Relaxed structures from a DFT study of interstitial Cr in As2Se3 (C2/m)

They can include metastable forms and reference structures, such as a clean host or a free molecule. Learned potentials proposed many of the starting structures, and made any amorphous part.

A periodic cell (As20CrSe30, charge +4, atomic moments summing to 1.9 μB), relaxed in r2SCAN+rVV10 with forces of up to 0.19 eV/Å left:
51
Lattice="-0.8078 0 9.4708 6.8407 -9.333 0.0162 6.8407 9.333 0.0162" pbc="T T T"
Se 4.852 -1.863 0.084
Se 5.018 -5.538 0.254
Se 11.914 0.035 0.33
Se 5.013 1.807 0.253
Se 5.072 5.56 0.316
As 2.453 -1.866 1.294
As 2.655 1.821 1.256
As 9.501 3.78 1.272
As 9.629 -3.787 1.435
Cr 6.727 -1.854 1.422
As 9.63 0.049 1.436
Se 7.04 7.465 2.572
Se 7.159 -7.447 2.799
Se 7.163 3.708 2.798
Se 7.078 -3.611 2.95
Se 7.079 -0.111 2.96
Se 3.418 -3.675 3.128
Se 3.417 -0.057 3.127
Se 10.454 -1.868 3.234
Se 10.495 1.937 3.224
Se 3.649 3.657 3.198
As 1.192 -0.062 4.026
As 8.033 5.659 4.041
As 8.37 -5.862 4.285
As 8.309 -1.87 4.326
As 8.372 2.128 4.288
As 4.831 -5.571 5.322
As 4.656 -1.867 5.298
As 4.829 1.841 5.322
As 11.658 0.108 5.376
As 4.824 5.5 5.366
Se 2.476 1.876 6.154
Se 9.32 3.725 6.173
Se 9.462 -3.75 6.283
Se 2.457 -1.868 6.277
Se 9.462 0.017 6.291
Se 5.795 -7.363 6.706
Se 5.656 -3.711 6.728
Se 5.653 -0.019 6.726
Se 5.795 3.631 6.71
Se 5.664 7.465 6.894
As 3.247 -3.815 8.037
As 3.241 0.079 8.032
As 10.362 -1.866 8.116
As 3.368 3.733 8.248
As 10.21 1.863 8.264
Se 0.913 0.058 9.138
Se 7.888 -5.561 9.232
Se 7.891 1.826 9.234
Se 7.757 5.535 9.157
Se 7.742 -1.867 9.415

A periodic cell (As20CrSe30, charge +2, atomic moments summing to 3.3 μB), relaxed in r2SCAN+rVV10:
51
Lattice="-0.8078 0 9.4708 6.8407 -9.333 0.0162 6.8407 9.333 0.0162" pbc="T T T"
Se 5.058 -5.595 0.311
Se 5.043 -1.867 0.299
Se 11.845 0.014 0.337
Se 4.98 1.839 0.288
Se 4.975 5.593 0.422
As 9.412 -3.718 1.106
As 2.733 -1.911 1.278
As 9.507 0.077 1.334
As 2.645 1.786 1.304
As 9.584 3.762 1.299
Se 7.033 -0.013 2.704
Se 7.1 3.796 2.748
Se 7.072 -7.42 2.794
Se 7.016 -3.731 2.771
Se 7.1 7.366 2.775
Cr 5.139 5.63 2.963
Se 3.564 -3.745 3.182
Se 10.249 -1.79 3.21
Se 3.403 0.032 3.221
Se 3.494 3.674 3.176
Se 10.23 1.826 3.256
As 8.091 -5.499 4.134
As 7.984 -1.895 4.091
As 1.186 0.076 4.125
As 7.975 1.813 4.086
As 8.217 5.59 4.167
As 4.863 -5.614 5.402
As 4.853 -1.875 5.403
As 11.688 0.013 5.419
As 4.838 1.851 5.391
As 4.848 5.601 5.529
Se 9.421 -3.722 6.223
Se 2.609 -1.88 6.264
Se 2.578 1.888 6.315
Se 9.468 3.713 6.3
Se 9.445 -0.017 6.37
Se 5.839 3.707 6.745
Se 5.828 -7.483 6.778
Se 5.809 -3.736 6.766
Se 5.789 0.007 6.788
Se 5.855 7.476 6.756
As 3.362 -3.748 8.108
As 3.292 3.608 8.144
As 10.162 -1.725 8.171
As 3.365 -0.05 8.179
As 10.226 1.903 8.208
Se 7.827 -5.635 9.094
Se 7.841 -1.822 9.093
Se 0.998 -0.059 9.176
Se 7.871 1.92 9.173
Se 7.878 5.588 9.193

A periodic cell (As20CrSe30, charge -1, atomic moments summing to 2.6 μB), relaxed in r2SCAN+rVV10 with forces of up to 0.12 eV/Å left:
51
Lattice="-0.8078 0 9.4708 6.8407 -9.333 0.0162 6.8407 9.333 0.0162" pbc="T T T"
Se 5.106 5.6 0.091
Se 5.092 -5.566 0.202
Se 5.092 -1.905 0.197
Se 11.969 0.079 0.272
Se 5.131 1.79 0.252
As 9.656 -3.729 1.066
As 2.807 1.861 1.242
As 9.645 0.005 1.264
As 2.673 -1.861 1.37
As 9.518 3.729 1.387
Se 7.301 3.67 2.753
Se 7.301 7.524 2.754
Se 7.18 -7.378 2.874
Se 7.021 -3.735 2.925
Se 7.178 -0.089 2.871
Se 3.546 -3.735 3.231
Se 10.751 -1.898 3.278
Se 3.607 -0.006 3.276
Se 10.448 1.867 3.287
Se 3.909 3.766 3.263
Cr 9.32 -3.731 4.148
As 1.384 0.046 4.171
As 8.227 1.82 4.185
As 8.197 5.597 4.22
As 7.556 -5.608 4.496
As 7.553 -1.861 4.492
As 4.982 5.598 4.678
As 4.625 2.044 5.138
As 11.473 -0.174 5.159
As 4.691 -5.65 5.407
As 4.694 -1.82 5.4
Se 9.293 -0.091 6.193
Se 2.447 1.956 6.177
Se 2.407 -1.844 6.312
Se 9.243 3.707 6.325
Se 9.001 -3.733 6.596
Se 5.602 3.773 6.604
Se 5.604 7.429 6.609
Se 5.66 -7.422 6.806
Se 5.55 -3.733 6.835
Se 5.653 -0.047 6.805
As 10.256 -1.923 7.892
As 3.412 3.792 7.876
As 3.301 -3.735 8.077
As 3.525 -0.028 8.221
As 10.362 1.892 8.237
Se 7.848 -5.613 9.291
Se 7.844 -1.859 9.29
Se 0.987 0.071 9.339
Se 7.832 1.792 9.354
Se 7.741 5.599 9.394

A periodic cell (As20CrSe30, charge +1, atomic moments summing to 4 μB), relaxed in r2SCAN+rVV10 with forces of up to 0.13 eV/Å left:
51
Lattice="-0.8078 0 9.4708 6.8407 -9.333 0.0162 6.8407 9.333 0.0162" pbc="T T T"
Se 4.997 -5.607 0.313
Se 4.996 -1.859 0.314
Se 11.875 0.018 0.303
Se 5.034 1.85 0.284
Se 5.103 5.599 0.279
As 9.689 -3.731 1.329
As 2.632 -1.885 1.341
As 9.547 0.041 1.306
As 2.705 1.825 1.289
As 9.472 3.751 1.351
Se 7.084 -7.468 2.681
Se 7.06 -3.732 2.712
Se 7.08 0 2.676
Se 7.074 3.731 2.732
Se 7.068 7.469 2.732
Se 3.422 -3.737 3.161
Se 10.299 -1.86 3.217
Se 3.419 -0.011 3.171
Se 10.254 1.879 3.187
Se 3.461 3.725 3.201
As 8.056 -1.845 4.05
As 8.061 -5.621 4.052
As 1.183 0.012 4.064
As 8.018 1.848 4.081
As 8.056 5.603 4.115
As 4.824 5.597 5.345
As 4.831 -5.62 5.42
As 4.828 -1.847 5.418
As 11.706 0.018 5.398
As 4.861 1.852 5.38
Se 2.585 -1.858 6.248
Se 9.458 -3.731 6.302
Se 9.471 -0.01 6.296
Se 2.626 1.875 6.276
Se 9.427 3.726 6.265
Se 5.809 3.73 6.731
Se 5.806 7.469 6.732
Se 5.802 -7.467 6.791
Se 5.814 -3.734 6.775
Se 5.797 0.002 6.787
As 3.195 -3.736 8.136
As 10.251 -1.882 8.129
As 3.408 3.749 8.108
As 3.336 0.039 8.164
As 10.175 1.827 8.178
Se 7.887 -5.611 9.152
Se 7.887 -1.857 9.154
Se 1.007 0.017 9.164
Se 7.848 1.847 9.178
Se 7.778 5.6 9.185
Cr 6.044 -3.733 9.483

A periodic cell (As20CrSe30, charge +3, atomic moments summing to 2.6 μB), relaxed in r2SCAN+rVV10 with forces of up to 0.10 eV/Å left:
51
Lattice="-0.8078 0 9.4708 6.8407 -9.333 0.0162 6.8407 9.333 0.0162" pbc="T T T"
Se 5.046 -5.601 0.317
Se 5.044 -1.864 0.319
Se 11.829 0.03 0.305
Se 4.986 1.838 0.29
Se 4.952 5.6 0.435
As 9.369 -3.731 1.036
As 2.744 -1.925 1.269
As 9.473 0.12 1.296
As 2.628 1.749 1.281
As 9.588 3.794 1.286
Se 7.072 -7.399 2.781
Se 7.06 -3.732 2.847
Se 7.07 -0.066 2.779
Se 7.083 3.879 2.76
Se 7.077 7.319 2.765
Cr 5.08 5.598 2.978
Se 3.588 -3.733 3.168
Se 10.39 -1.799 3.195
Se 3.342 0.028 3.237
Se 3.551 3.659 3.18
Se 10.184 1.839 3.26
As 1.112 0.076 4.102
As 7.949 1.794 4.117
As 8.138 -5.502 4.161
As 8.135 -1.961 4.159
As 8.244 5.6 4.179
As 4.859 -5.598 5.396
As 4.862 -1.867 5.4
As 11.685 0.022 5.41
As 4.849 1.846 5.401
As 4.831 5.598 5.533
Se 9.39 -3.732 6.198
Se 2.621 -1.866 6.28
Se 9.428 -0.008 6.348
Se 2.588 1.874 6.33
Se 9.46 3.733 6.296
Se 5.839 3.713 6.742
Se 5.836 7.485 6.738
Se 5.796 -7.472 6.796
Se 5.814 -3.733 6.761
Se 5.798 0.005 6.804
As 3.367 -3.734 8.086
As 10.147 -1.71 8.167
As 3.389 -0.055 8.176
As 10.231 1.921 8.19
As 3.303 3.575 8.154
Se 7.816 -5.649 9.067
Se 7.818 -1.817 9.067
Se 1.003 -0.055 9.169
Se 7.845 1.92 9.187
Se 7.878 5.597 9.17

A periodic cell (As20CrSe30, charge +2, net moment 4 μB), relaxed in HSE06:
51
Lattice="-0.8078 0 9.4708 6.8407 -9.333 0.0162 6.8407 9.333 0.0162" pbc="T T T"
Se 5.013 -5.536 0.219
Se 4.998 -1.917 0.231
Se 11.845 0.024 0.267
Se 5.007 1.841 0.251
Se 5.085 5.602 0.258
As 2.666 -1.912 1.335
As 2.721 1.765 1.343
As 9.694 -3.731 1.374
As 9.564 0.11 1.362
As 9.511 3.796 1.357
Se 7.118 -7.476 2.692
Se 7.119 0.013 2.699
Se 7.154 3.747 2.696
Se 7.139 7.457 2.705
Se 7.111 -3.732 2.767
Se 3.46 -3.731 3.15
Se 3.442 0.005 3.148
Se 10.286 1.859 3.167
Se 10.322 -1.848 3.272
Se 3.479 3.711 3.264
As 1.213 -0.002 4.036
As 8.074 -5.636 4.061
As 8.079 -1.829 4.062
As 8.056 1.872 4.054
As 8.117 5.605 4.127
As 4.757 5.595 5.331
As 4.807 -5.636 5.407
As 4.812 -1.832 5.409
As 11.666 -0.003 5.426
As 4.828 1.865 5.411
Se 2.567 -1.847 6.192
Se 9.405 3.716 6.215
Se 9.417 -3.737 6.316
Se 9.437 0.011 6.316
Se 2.601 1.858 6.303
Se 5.773 -3.735 6.707
Se 5.765 -7.48 6.768
Se 5.766 0.009 6.775
Se 5.735 3.742 6.759
Se 5.723 7.454 6.77
As 3.192 -3.735 8.087
As 10.216 -1.927 8.122
As 3.323 0.1 8.107
As 10.161 1.756 8.121
As 3.378 3.776 8.114
Se 7.883 -5.548 9.241
Se 1.037 0.027 9.198
Se 7.881 1.839 9.214
Se 7.8 5.598 9.204
Se 7.87 -1.933 9.253
Cr 6.036 -3.733 9.476

A periodic cell (As20CrSe30, charge +1, net moment 5 μB), relaxed in HSE06:
51
Lattice="-0.8078 0 9.4708 6.8407 -9.333 0.0162 6.8407 9.333 0.0162" pbc="T T T"
Se 4.978 -5.56 0.304
Se 4.976 -1.903 0.307
Se 11.806 0.059 0.338
Se 4.965 1.808 0.319
Se 4.982 5.6 0.408
As 9.46 -3.732 1.009
As 2.7 -1.909 1.272
As 2.694 1.797 1.33
As 9.541 3.773 1.289
As 9.535 0.07 1.352
Se 7.043 -7.417 2.761
Se 7.023 -3.732 2.768
Se 7.038 -0.04 2.759
Se 7.087 3.794 2.777
Se 7.081 7.394 2.778
Cr 5.048 5.602 2.989
Se 3.505 -3.734 3.169
Se 10.244 -1.742 3.247
Se 3.348 0.018 3.175
Se 10.196 1.847 3.192
Se 3.415 3.61 3.23
As 8.017 -5.537 4.092
As 8.006 -1.92 4.091
As 1.13 0.054 4.053
As 7.976 1.818 4.069
As 8.184 5.598 4.152
As 4.876 -5.561 5.45
As 11.705 0.108 5.45
As 4.862 1.755 5.433
As 4.874 -1.906 5.452
As 5.049 5.599 5.609
Se 9.613 -3.732 6.232
Se 2.611 -1.858 6.245
Se 9.455 3.726 6.263
Se 9.455 0.003 6.382
Se 2.612 1.863 6.364
Se 5.802 -7.393 6.803
Se 5.8 -3.734 6.81
Se 5.799 -0.075 6.807
Se 5.883 3.493 6.755
Se 5.884 7.707 6.76
As 3.296 -3.736 8.104
As 10.196 -1.707 8.093
As 3.353 3.574 8.076
As 3.335 -0.057 8.209
As 10.177 1.92 8.227
Se 7.91 -5.617 9.044
Se 7.91 -1.851 9.045
Se 1.026 -0.05 9.172
Se 7.869 1.916 9.187
Se 7.859 5.596 9.168

A periodic cell (As20CrSe30, net moment 4 μB), relaxed in HSE06:
51
Lattice="-0.8078 0 9.4708 6.8407 -9.333 0.0162 6.8407 9.333 0.0162" pbc="T T T"
Se 5.198 1.949 0.204
Se 4.898 -5.724 0.278
Se 11.859 -0.091 0.259
Se 5.032 5.653 0.349
Se 5.012 -1.878 0.506
As 9.395 3.692 0.926
As 9.562 -3.722 1.227
As 9.634 -0.22 1.329
As 2.723 -1.667 1.368
As 2.84 2.002 1.415
Se 7.343 -7.315 2.523
Se 6.936 7.746 2.568
Se 7.105 -3.836 2.848
Se 6.844 4.084 2.832
Se 6.988 -0.207 2.954
Se 10.301 -1.858 3.146
Se 11.062 1.83 3.18
Se 3.593 3.747 3.194
Se 3.405 -0.045 3.258
Se 3.169 -3.692 3.404
Cr 9.087 3.271 3.575
As 1.095 0.125 3.941
As 7.679 5.933 4.046
As 8.243 -5.564 4.156
As 8.1 -2.038 4.153
As 7.819 1.395 4.541
As 11.505 0.418 5.001
As 4.927 -5.393 5.397
As 5.423 1.76 5.385
As 4.841 -1.86 5.52
As 4.924 5.575 5.468
Se 9.246 0.139 6.035
Se 9.479 -3.82 6.125
Se 9.495 3.826 6.27
Se 2.75 1.777 6.398
Se 5.789 -7.34 6.546
Se 2.608 -1.851 6.465
Se 5.949 3.699 6.744
Se 5.868 -3.631 6.866
Se 5.887 -0.113 6.9
Se 5.754 7.275 6.982
As 10.107 2.034 7.963
As 3.403 3.525 8.046
As 10.486 -1.964 8.245
As 3.352 0.135 8.17
As 3.359 -3.507 8.28
Se 7.848 1.895 8.905
Se 7.88 5.653 9.126
Se 7.969 -5.669 9.201
Se 1.084 0.049 9.231
Se 7.802 -1.879 9.345

A periodic cell (As20CrSe30, charge -1, net moment 3 μB), relaxed in HSE06 with forces of up to 0.13 eV/Å left:
51
Lattice="-0.8078 0 9.4708 6.8407 -9.333 0.0162 6.8407 9.333 0.0162" pbc="T T T"
Se 4.949 -5.564 0.223
Se 4.964 1.86 0.28
Se 4.721 -1.992 0.383
Se 5.053 5.559 0.353
As 9.567 -3.748 1.108
As 9.634 -0.123 1.219
As 9.52 3.604 1.258
As 2.568 -1.605 1.425
As 2.71 1.821 1.457
Se 7.032 -3.71 2.65
Se 7.344 -0.071 2.585
Se 7.061 -7.359 2.782
Se 3.686 0.024 2.842
Se 7.24 3.439 2.92
Se 3.348 -3.636 3.175
Se 3.402 3.613 3.216
Se 6.565 8.005 3.201
Se 10.235 -2.079 3.291
Se 10.616 1.612 3.374
As 7.983 -5.511 4.017
As 7.981 -1.969 4.056
As 8.301 1.644 4.146
As 1.068 0.251 4.368
As 8.18 5.303 4.374
Cr 11.517 -0.519 4.78
As 4.665 -5.315 5.04
As 4.556 -1.714 5.314
As 4.806 5.275 5.261
As 4.848 1.768 5.432
Se 9.275 3.779 5.977
Se 9.446 -3.817 6.249
Se 2.328 -1.784 6.199
As 6.338 -8.849 6.278
Se 9.558 -0.105 6.287
Se 2.619 1.898 6.374
Se 5.594 -3.539 6.491
Se 5.684 7.155 6.508
Se 5.855 3.574 6.696
Se 5.739 -6.644 6.822
Se 5.706 -0.074 6.764
As 10.3 -1.887 7.847
As 10.257 1.75 8.047
As 3.16 0.137 8.129
As 3.166 -3.75 8.287
As 3.408 3.761 8.263
Se 7.922 -5.487 9.071
Se 7.935 -1.867 9.151
Se 0.938 0.09 9.155
Se 7.744 5.285 9.231
Se 7.902 1.696 9.262
Se 11.222 0.075 9.47

A periodic cell (As20CrSe30, charge -3, net moment 1 μB), relaxed in HSE06:
51
Lattice="-0.8078 0 9.4708 6.8407 -9.333 0.0162 6.8407 9.333 0.0162" pbc="T T T"
Se 5.283 5.61 0.054
Se 5.071 -5.586 0.24
Se 5.068 -1.885 0.237
Se 11.979 0.097 0.311
Se 5.133 1.773 0.281
As 9.889 -3.71 1.053
As 9.706 -0.051 1.248
As 2.859 1.921 1.209
As 2.734 -1.844 1.396
As 9.584 3.732 1.421
Se 7.071 -3.739 2.592
Se 7.251 3.643 2.759
Se 7.244 7.535 2.751
Se 7.167 -7.46 2.881
Se 7.179 -0.002 2.878
Se 3.484 -3.739 3.327
Se 10.557 -1.938 3.264
Se 3.708 3.762 3.286
Se 3.557 0.003 3.359
Se 10.414 1.854 3.37
As 1.302 0.088 4.13
As 8.035 5.596 4.095
Cr 9.114 -3.739 4.23
As 8.166 1.771 4.162
As 4.849 5.584 4.314
As 7.22 -5.335 4.377
As 7.229 -2.127 4.363
As 11.662 0.013 5.348
As 4.791 1.893 5.312
As 4.537 -5.608 5.37
As 4.547 -1.848 5.365
Se 9.45 -0.072 6.245
Se 2.589 1.937 6.252
Se 2.354 -1.872 6.455
Se 9.188 3.731 6.475
Se 5.72 3.692 6.616
Se 5.735 7.512 6.632
Se 5.678 -7.384 6.742
Se 9.125 -3.726 6.677
Se 5.667 -0.086 6.745
Se 5.48 -3.735 6.791
As 3.57 3.782 7.839
As 10.448 -1.917 7.857
As 3.273 -3.727 8.08
As 3.46 -0.032 8.215
As 10.288 1.898 8.247
Se 8.013 -5.609 9.247
Se 8 -1.87 9.275
Se 1.069 0.031 9.353
Se 7.921 1.821 9.375
Se 7.785 5.597 9.477

A periodic cell (As20CrSe30, charge +4, net moment 2 μB), relaxed in HSE06:
51
Lattice="-0.8078 0 9.4708 6.8407 -9.333 0.0162 6.8407 9.333 0.0162" pbc="T T T"
Se 5.005 -5.468 0.24
Se 4.958 -1.871 0.215
Se 5.005 1.724 0.248
Se 5.034 5.608 0.239
Se 11.88 -0.001 0.251
As 9.738 -4.065 1.187
As 9.743 0.323 1.189
As 2.654 1.722 1.239
As 2.633 -1.872 1.298
As 9.491 3.867 1.254
Cr 8.624 -1.872 1.768
Se 7.054 -7.451 2.603
Se 7.06 3.71 2.609
Se 7.04 7.463 2.662
Se 7.086 -3.513 2.975
Se 7.092 -0.226 2.981
Se 10.27 1.771 3.071
Se 3.422 3.821 3.052
Se 3.363 -3.775 3.171
Se 3.358 0.038 3.169
Se 10.346 -1.875 3.554
As 8.017 -5.603 3.951
As 1.112 0.014 3.983
As 8.028 1.866 3.96
As 7.96 5.581 4.003
As 8.237 -1.863 4.667
As 4.702 -1.87 5.331
As 4.869 -5.585 5.423
As 4.877 1.846 5.426
As 11.688 -0.009 5.473
As 4.853 5.596 5.461
Se 2.498 -1.868 6.238
Se 2.621 1.928 6.234
Se 9.456 3.668 6.247
Se 9.462 -3.76 6.379
Se 9.456 0.017 6.372
Se 5.713 -3.689 6.738
Se 5.718 -0.052 6.739
Se 5.778 -7.418 6.843
Se 5.789 3.673 6.844
Se 5.671 7.461 6.873
As 3.288 -3.661 8.103
As 9.985 -1.877 8.106
As 3.289 -0.083 8.105
As 10.275 2.073 8.147
As 3.432 3.512 8.129
Se 7.632 -1.872 8.822
Se 7.865 -5.611 9.167
Se 0.961 -0.033 9.168
Se 7.859 1.868 9.179
Se 7.799 5.621 9.184

A periodic cell (As20CrSe30, charge -2), relaxed in HSE06:
51
Lattice="-0.8078 0 9.4708 6.8407 -9.333 0.0162 6.8407 9.333 0.0162" pbc="T T T"
Se 5.27 5.589 0.021
Se 5.037 -5.575 0.236
Se 5.016 -1.846 0.25
Se 5.099 1.822 0.21
Se 11.986 0.122 0.302
As 9.856 -3.696 1.073
As 9.703 -0.051 1.221
As 2.781 1.946 1.18
As 2.739 -1.795 1.39
As 9.565 3.691 1.432
Se 7.088 -3.712 2.72
Se 7.258 3.661 2.779
Se 7.237 7.548 2.783
Se 7.221 -7.333 2.868
Se 7.224 -0.091 2.906
Se 10.492 -1.977 3.235
Se 3.556 0.013 3.249
Se 3.494 -3.725 3.283
Se 10.412 1.868 3.305
Se 3.639 3.763 3.287
As 1.358 0.094 4.134
As 8.109 5.612 4.139
As 8.216 1.775 4.191
Cr 9.141 -3.736 4.31
As 4.736 5.575 4.343
As 7.329 -5.397 4.439
As 7.371 -2.027 4.456
As 4.801 1.867 5.335
As 4.568 -5.574 5.382
As 4.623 -1.883 5.384
As 11.656 0.025 5.36
Se 9.443 -0.042 6.239
Se 2.589 1.899 6.244
Se 2.378 -1.855 6.395
Se 9.205 3.745 6.436
Se 9.119 -3.741 6.636
Se 5.715 7.498 6.591
Se 5.734 3.632 6.651
Se 5.658 -7.373 6.77
Se 5.547 -3.732 6.763
Se 5.647 -0.101 6.781
As 10.425 -1.975 7.818
As 3.607 3.697 7.938
As 3.203 -3.754 8.138
As 3.375 -0.035 8.147
As 10.287 1.871 8.248
Se 7.969 -5.602 9.211
Se 7.993 -1.881 9.249
Se 1.02 0.038 9.333
Se 7.891 1.808 9.384
Se 7.816 5.585 9.403

A periodic cell (As20CrSe30, charge -2, net moment 2 μB), relaxed in HSE06:
51
Lattice="-0.8078 0 9.4708 6.8407 -9.333 0.0162 6.8407 9.333 0.0162" pbc="T T T"
Se 5.245 5.591 0.029
Se 5.046 -5.577 0.221
Se 5.026 -1.86 0.237
Se 5.104 1.801 0.22
Se 11.973 0.116 0.29
As 9.852 -3.722 1.068
As 9.712 -0.062 1.225
As 2.841 1.942 1.186
As 2.745 -1.798 1.405
As 9.562 3.691 1.438
Se 6.996 -3.724 2.768
Se 7.282 3.665 2.783
Se 7.265 7.548 2.787
Se 7.172 -7.363 2.868
Se 7.176 -0.082 2.883
Se 10.613 -1.93 3.238
Se 3.519 -3.727 3.276
Se 3.576 0.013 3.273
Se 10.416 1.866 3.327
Se 3.75 3.761 3.258
As 1.373 0.085 4.148
Cr 9.147 -3.728 4.182
As 8.22 1.777 4.192
As 8.13 5.614 4.155
As 4.883 5.584 4.299
As 7.289 -5.504 4.424
As 7.318 -1.941 4.437
As 4.803 1.881 5.346
As 4.57 -5.593 5.39
As 4.602 -1.876 5.391
As 11.648 -0.005 5.351
Se 9.421 -0.063 6.22
Se 2.577 1.914 6.227
Se 2.355 -1.862 6.397
Se 9.188 3.747 6.423
Se 9.111 -3.747 6.642
Se 5.705 7.507 6.623
Se 5.723 3.652 6.661
Se 5.639 -7.379 6.79
Se 5.541 -3.733 6.756
Se 5.633 -0.1 6.799
As 10.374 -1.976 7.8
As 3.558 3.757 7.885
As 3.205 -3.751 8.137
As 3.389 -0.029 8.17
As 10.277 1.878 8.256
Se 7.971 -5.592 9.241
Se 7.98 -1.87 9.273
Se 1.016 0.06 9.363
Se 7.868 1.797 9.406
Se 7.815 5.584 9.418

A periodic cell (As20CrSe30, charge +6), relaxed in HSE06:
51
Lattice="-0.8078 0 9.4708 6.8407 -9.333 0.0162 6.8407 9.333 0.0162" pbc="T T T"
Se 4.818 -1.866 0.109
Se 8.379 -1.862 0.084
Se 4.956 -5.576 0.197
Se 4.951 1.844 0.198
Se 11.865 0.054 0.338
Se 5.027 5.545 0.32
As 2.423 -1.868 1.336
As 2.609 1.758 1.287
As 9.45 3.84 1.308
Cr 6.69 -1.864 1.437
As 9.531 -3.869 1.53
As 9.534 0.128 1.538
Se 7.077 7.467 2.597
Se 7.172 -3.567 2.711
Se 7.17 -0.164 2.715
Se 7.191 -7.507 2.823
Se 7.197 3.768 2.82
Se 3.438 -3.655 3.042
Se 3.441 -0.072 3.038
Se 10.47 1.892 3.145
Se 3.622 3.706 3.12
Se 10.549 -1.867 3.224
As 1.252 -0.083 4.042
As 8.089 5.682 4.057
As 8.372 -5.939 4.328
As 8.379 2.203 4.335
As 8.662 -1.869 4.641
As 4.871 -5.57 5.295
As 4.751 -1.866 5.336
As 4.869 1.841 5.293
As 11.7 0.067 5.38
As 4.868 5.54 5.372
Se 2.506 1.848 6.013
Se 9.35 3.758 6.03
Se 9.441 -3.738 6.161
Se 2.527 -1.865 6.225
Se 9.438 0.004 6.165
Se 5.73 -7.387 6.697
Se 5.687 -3.737 6.712
Se 5.688 0.008 6.708
Se 5.732 3.655 6.699
Se 5.593 7.467 6.961
As 3.206 -3.787 8.08
As 3.198 0.045 8.07
As 10.384 -1.87 8.281
As 10.119 1.874 8.33
As 3.28 3.723 8.312
Se 0.927 0.051 9.133
Se 7.769 5.542 9.156
Se 7.853 -5.538 9.297
Se 7.854 1.806 9.306

A periodic cell (As20CrSe30, charge +6), relaxed in HSE06:
51
Lattice="-0.8078 0 9.4708 6.8407 -9.333 0.0162 6.8407 9.333 0.0162" pbc="T T T"
Se 8.474 -1.863 0.061
Se 4.948 -5.597 0.195
Se 4.941 1.867 0.195
Se 11.912 0.023 0.299
Se 5.072 5.578 0.283
As 2.398 -1.868 1.258
As 2.614 1.792 1.281
As 9.453 3.806 1.304
Cr 6.616 -1.865 1.503
As 9.463 -3.777 1.569
As 9.467 0.036 1.577
Se 7.06 7.467 2.574
Se 7.183 -7.5 2.812
Se 7.191 3.761 2.809
Se 7.248 -3.623 2.871
Se 7.249 -0.111 2.877
Se 3.427 -3.654 2.981
Se 3.429 -0.072 2.975
Se 3.593 3.692 3.139
Se 10.535 -1.868 3.204
Se 10.442 1.905 3.166
As 1.24 -0.086 4.007
As 8.077 5.683 4.023
As 8.376 -5.947 4.345
As 8.384 2.209 4.351
As 8.646 -1.869 4.635
As 4.863 -5.589 5.29
As 4.861 1.861 5.289
As 4.758 -1.865 5.358
As 11.712 0.076 5.397
As 4.881 5.533 5.388
Se 2.521 1.824 6.016
Se 9.364 3.781 6.034
Se 9.45 -3.755 6.165
Se 2.523 -1.865 6.223
Se 9.444 0.02 6.168
Se 5.74 -7.387 6.711
Se 5.685 -3.749 6.709
Se 5.686 0.02 6.705
Se 5.743 3.655 6.713
Se 5.645 7.467 6.925
As 3.183 -3.818 8.043
As 3.173 0.073 8.032
As 10.447 -1.868 8.274
As 3.289 3.785 8.341
As 10.128 1.814 8.359
Se 0.909 0.093 9.107
Se 7.752 5.499 9.132
Se 7.842 -5.474 9.322
Se 7.844 1.743 9.332
Se 3.967 -1.866 9.48

A periodic cell (As20CrSe30, charge +5, net moment 1 μB), relaxed in HSE06 with forces of up to 0.15 eV/Å left:
51
Lattice="-0.8078 0 9.4708 6.8407 -9.333 0.0162 6.8407 9.333 0.0162" pbc="T T T"
Se 8.479 -1.869 0.025
Se 5 -5.541 0.202
Se 4.989 1.821 0.2
Se 11.863 0.037 0.289
Se 5.017 5.559 0.275
As 2.479 -1.868 1.293
As 2.658 1.796 1.259
As 9.512 3.801 1.28
As 9.597 -3.798 1.444
As 9.597 0.056 1.441
Cr 6.654 -1.855 1.528
Se 7.111 7.463 2.569
Se 7.2 -7.473 2.813
Se 7.207 3.727 2.812
Se 3.461 -3.674 3.1
Se 7.169 -3.572 3.052
Se 7.163 -0.166 3.079
Se 3.461 -0.053 3.091
Se 10.558 -1.878 3.171
Se 10.504 1.902 3.21
Se 3.655 3.691 3.177
As 1.252 -0.073 4.01
As 8.092 5.664 4.027
As 8.399 -5.909 4.298
As 8.506 -1.891 4.339
As 8.406 2.167 4.301
As 4.809 -5.579 5.304
As 4.655 -1.863 5.294
As 4.808 1.859 5.304
As 11.643 0.096 5.387
As 4.806 5.52 5.379
Se 2.478 1.871 6.091
Se 9.323 3.729 6.119
Se 9.423 -3.75 6.245
Se 2.466 -1.865 6.264
Se 9.437 0.017 6.261
Se 5.731 -7.372 6.706
Se 5.621 -3.72 6.704
Se 5.617 0.001 6.702
Se 5.719 3.65 6.716
Se 5.59 7.462 6.927
As 3.232 -3.798 8.03
As 3.222 0.058 8.027
As 10.311 -1.854 8.143
As 10.17 1.869 8.269
As 3.319 3.736 8.262
Se 0.924 0.054 9.169
Se 7.773 5.532 9.189
Se 7.868 -5.547 9.28
Se 7.881 1.816 9.282
Se 4.034 -1.861 9.469
